Computed values

We ran r2SCAN on a Li atom occupying a vanadium lattice site (Li_V) in InVO4-V (1 in 4) and found that its a-axis lattice constant is 4.698 Å, its lattice parameter b is 5.765 Å, its cell parameter along the c axis is 5.183 Å, its ⟨dNN⟩ (dopant site, 6-fold coordination) is 2.121 Å and its relative change in volume per atom is 6.284 %. When monoclinic F8 In1 Pd2 (space group C2/m, No. 12) is calculated with r2SCAN, the a-axis lattice constant is 9.014 Å, the lattice parameter b is 6.864 Å and the cell parameter along the c axis is 4.926 Å. When RbO4I (space group I41/a) is calculated with HSE06, the a-axis lattice constant is 6.008 Å, the cell parameter along the c axis is 13.13 Å, the mass density is 3.873 g/cm3, the average distance from each atom to its closest neighbor is 1.961 Å and the minimum distance between any two atoms is 1.760 Å. As measured, it has a = 5.92, c = 13.05 Å (scheelite type) and a density of 3.92 g/cm³. When a Fe atom occupying a P lattice site (FeP) in enargite-type Cu3PS4 (1 in 4) is calculated with r2SCAN, the a-axis lattice constant is 7.250 Å, the lattice parameter b is 6.279 Å, the cell parameter along the c axis is 6.066 Å, the ⟨dNN⟩ (dopant site, 4-fold coordination) is 2.210 Å and the relative change in volume per atom is 0.879 %. When a Sn atom occupying a Zn lattice site (SnZn) in zincite (ZnO) (1 in 18) is calculated with r2SCAN, the a-axis lattice constant is 3.251 Å, the cell parameter along the c axis is 5.298 Å, the ⟨dNN⟩ (dopant site, 4-fold coordination) is 2.180 Å and the relative change in volume per atom is 2.673 %. When Ag substituting for Pt (13-fold site) in Pt2PdGe (space group Fmmm) (1 in 16) is calculated with r2SCAN, the a-axis lattice constant is 7.698 Å, the lattice parameter b is 7.772 Å, the cell parameter along the c axis is 8.109 Å, the ⟨dNN⟩ (dopant site, 13-fold coordination) is 2.849 Å and the relative change in volume per atom is 0.415 %. When P substituting for C in Ta4GaAlC2 (space group P-6m2) (1 in 8) is calculated with r2SCAN, the a-axis lattice constant is 3.129 Å, the cell parameter along the c axis is 13.77 Å, the ⟨dNN⟩ (dopant site, 6-fold coordination) is 2.325 Å and the relative change in volume per atom is 2.563 %. When an In atom occupying a Si lattice site (InSi) in D88 Zr5Si3 (1 in 12) is calculated with r2SCAN, the a-axis lattice constant is 8.034 Å, the cell parameter along the c axis is 5.602 Å, the ⟨dNN⟩ (dopant site, 11-fold coordination) is 3.005 Å and the relative change in volume per atom is 1.622 %. We ran r2SCAN on a Mo atom occupying a Ru lattice site (MoRu) in tetragonal Al5 Co1 Ni2 Ru2 (space group P4/mmm, No. 123) (1 in 8) and found that its a-axis lattice constant is 2.956 Å, its cell parameter along the c axis is 14.26 Å, its ⟨dNN⟩ (dopant site, 14-fold coordination) is 2.776 Å and its relative change in volume per atom is 0.928 %. We ran r2SCAN on beta-MoSi2 (space group P6222, No. 180) and found that its a-axis lattice constant is 4.584 Å and its cell parameter along the c axis is 6.577 Å. Measurements on MoSi2 (P6222) find a = 4.602, c = 6.57 Å (powder XRD). When rhombohedral In1 Se3 Y1 (space group R-3, No. 148) is calculated with r2SCAN, the a-axis lattice constant is 7.060 Å and the cell parameter along the c axis is 18.96 Å. When monoclinic Ge1 Ni3 Si2 (space group P21/m, No. 11) is calculated with r2SCAN, the a-axis lattice constant is 5.701 Å, the lattice parameter b is 3.156 Å and the cell parameter along the c axis is 7.943 Å. We ran r2SCAN on an Al atom occupying a Zn lattice site (AlZn) (site 2 of 2) in triclinic Cd2 Te3 Zn1 (space group P1, No. 1) (1 in 4) and found that its a-axis lattice constant is 4.566 Å, its lattice parameter b is 7.906 Å, its cell parameter along the c axis is 12.00 Å, its ⟨dNN⟩ (dopant site, 4-fold coordination) is 2.709 Å and its relative change in volume per atom is 1.540 %. When a C atom occupying a P lattice site (CP) (site 1 of 5) in monoclinic Al1 As1 In5 P5 (space group Cm, No. 8) (1 in 15) is calculated with r2SCAN, the a-axis lattice constant is 13.63 Å, the lattice parameter b is 4.075 Å, the cell parameter along the c axis is 11.71 Å, the ⟨dNN⟩ (dopant site, 4-fold coordination) is 2.132 Å and the relative change in volume per atom is -2.760 %. We ran r2SCAN on a Zn atom occupying an Al lattice site (ZnAl) (next to 6 Cu) in monoclinic Al5 Cu7 Ti1 (space group C2, No. 5) (1 in 10) and found that its a-axis lattice constant is 9.693 Å, its lattice parameter b is 8.448 Å, its cell parameter along the c axis is 4.847 Å, its ⟨dNN⟩ (dopant site, 6-fold coordination) is 2.477 Å and its relative change in volume per atom is -0.260 %. When chalcopyrite CdSnAs2 (space group I-42d) is calculated with PBEsol, the a-axis lattice constant is 6.105 Å and the cell parameter along the c axis is 12.00 Å. In experiments on it, a = 6.089, c = 11.925 Å (chalcopyrite, 298 K).